PBE run on Cd3S2Se(11-20) surface (space group P3m1), 8.5-Å-thick slab finished: electron affinity = 4.35 eV
PBEsol run on As2Sb2SeTe5, freestanding sheet (remark: doubtful) finished: electron affinity = 4.47 eV
r²SCAN run on WSeTe (space group P63mc), freestanding sheet, 4-layer (remark: doubtful) finished: electron affinity = 5.49 eV
r2SCAN+rVV10 run on BiSbTe3 (space group R3m), freestanding sheet, 2-layer (remark: doubtful) finished: electron affinity = 4.39 eV
HSE06@PBE run on zinc-blende InP (space group F-43m), (110) surface, 4.2 Å film finished: electron affinity = 3.41 eV [experiment: electron affinity = 4.38 eV (single crystal, (110) face, photoelectric threshold minus gap)]
r²SCAN run on indium(III) antimonide, (10-10)-oriented film, around 12 angstroms thick, outermost antimony swapped out for phosphorus finished: electron affinity = 4.42 eV
HSE06@PBE run on cadmium telluride(110) surface, 9.4-Å-thick slab finished: electron affinity = 3.73 eV [experiment: CdTe (F-43m): electron affinity = 4.28 eV (p-type)]
PBEsol run on 6H-ZnS (space group P63mc), (10-10) surface, 10.9 Å film finished: electron affinity = 4.16 eV [experiment: ZnS (phase not stated): electron affinity = 3.9 eV (300 K)]
optB88-vdW run on WMoSe4 (space group Pmma), sheet, 1 layer finished: electron affinity = 3.92 eV
r2SCAN+rVV10 run on SiSSe (space group P3m1), freestanding sheet, 1 ML (remark: doubtful) finished: electron affinity = 4.94 eV
LDA run on CdZnSe2(11-20) surface (space group R3m), 4.2-Å-thick slab finished: electron affinity = 3.87 eV
MS2 run on B1 rubidium chloride(001) surface, 16.4-Å-thick slab finished: electron affinity = 0.81 eV [experiment: RbCl (Fm-3m): electron affinity = 0.5 eV (film, photoelectric yield with synchrotron radiation)]